Computed values

## tetragonal RbCl₂ (space group I4/mmm), -1.5% biaxial strain in the (110) plane
HISS results
theoretical energy band gap: 5.13 eV

## rhombohedral Ti₂Mo₂C₃N (space group R3̄m)
AM05 results
theoretical energy band gap: 0.00 eV

## YZrSbO6 (space group P-31c)
GGA-PBEsol results
theoretical energy band gap: 3.53 eV

## trigonal Ga₂PSb (space group P3m1)
HSE06 results
theoretical energy band gap: 0.00 eV

## tetragonal PdHgIn₄ (space group P4/mmm), on the lattice of PdZnIn4
HSE06 results
theoretical energy band gap: 0.00 eV

## triclinic C₆H₈I₄Hg₂N₂ (space group P1̄)
r²SCAN+D3(BJ) results
theoretical energy band gap: 2.50 eV

## trigonal CsKSnF₆ (space group P312), on the lattice of CsTlSnF6
PBEsol0 results
theoretical energy band gap: 8.41 eV

## cubic C₄H₁₂Br₄FeP (space group F4̄3m), +2% biaxial strain in the (001) plane
DSH results
theoretical energy band gap: 6.00 eV

## Mo4NbN4 (space group I4/m)
HSE12s results
theoretical energy band gap: 0.00 eV

## orthorhombic TiRu₆Si₅ (space group Cmmm), -0.5% uniaxial strain along [010]
HSE06 results
theoretical energy band gap: 0.00 eV

## W2TiS2Se2Te2 (space group P3m1)
PBEsol+DMFT results
theoretical energy band gap: 0.00 eV

## tetragonal WGa₂OF₅ (space group I4mm)
LDA results
theoretical energy band gap: 0.00 eV

## rhombohedral Pt₃Cu₄ (space group R3m), -1.5% biaxial strain in the (10-10) plane
GGA-PBEsol results
theoretical energy band gap: 0.00 eV

## tetragonal NaAgTlAlS₄ (space group I4̄), on the lattice of CuAgTlAlS4
HSEsol results
theoretical energy band gap: 2.42 eV

## tetragonal LuSbO₄ (space group I4₁/amd)
HSE06 results
remark: doubtful: two programs disagree under PBEsol
theoretical energy band gap: 4.15 eV

## triclinic C₆F₈O₄ (space group P1̄), at 4.5 GPa
TPSSh results
theoretical energy band gap: 3.93 eV

## trigonal MoW₃Se₇Te (space group P3m1)
r²SCAN+D3(BJ) results
theoretical energy band gap: 0.83 eV

## orthorhombic Nb₃Ta₂W₃ (space group Immm)
optB86b-vdW results
theoretical energy band gap: 0.00 eV

## monoclinic Ag₂Cr₂SnS₆ (space group C2/m), C2/m order with 67% unlike pairs
GGA-PBEsol results
theoretical energy band gap: 0.36 eV

## orthorhombic Au₄Ag₃ (space group Immm)
r²SCAN+SOC results
theoretical energy band gap: 0.00 eV

## orthorhombic TiVB₂ (space group Pmc2₁), at 5 GPa
BEEF-vdW results
theoretical energy band gap: 0.00 eV

## I2Br (space group C2)
GW (G0W0 from HSE06) results
remark: doubtful: the step to a band edge, which was taken from another method's bands, may not hold here
theoretical energy band gap: 2.89 eV

## monoclinic C₄Br₆ (space group C2/m)
DD-PBE0 results
theoretical energy band gap: 6.03 eV

## orthorhombic W₂Pd₂AgAu (space group Imma), at 4 GPa
r²SCAN results
theoretical energy band gap: 0.00 eV

## monoclinic Cd₃Zn₂Te₅ (space group Cm), -1.6% biaxial strain in the (100) plane
HSE06 results
remark: doubtful: the k-mesh, or the interpolation on it, may be too coarse
theoretical energy band gap: 1.72 eV
experimental value: Zn0.40Cd0.60Te (alloy, F-43m): band gap = 1.84 eV (film, 4.5 K, exciton photoluminescence plus binding energy)

## tetragonal Ca₂CrO₃Br (space group P4/nmm)
HISS results
remark: not the ground state
theoretical energy band gap: 4.87 eV

## rhombohedral In₂B₂N₃P (space group R3m)
rev-vdW-DF2 results
theoretical energy band gap: 0.00 eV

## monoclinic RuO₄ (space group C2/c), at 6 GPa
SCAN results
theoretical energy band gap: 2.24 eV

## PtNi7 (space group P-6m2)
BLYP results
theoretical energy band gap: 0.00 eV

## ilmenite-type MgGeO₃ (space group R3̄), -1.5% uniaxial strain along [1-100]
mBJ results
theoretical energy band gap: 6.21 eV
experimental value: unstrained MgGeO3 (Pbca): optical gap = 5.68 eV (polycrystal, 295 K, diffuse reflectance)

## Na2AlGaTe4 (space group Pc)
GGA-PBEsol results
theoretical energy band gap: 1.70 eV

## WMoAs2Br2 (space group P3m1)
vdW-DF results
theoretical energy band gap: 0.54 eV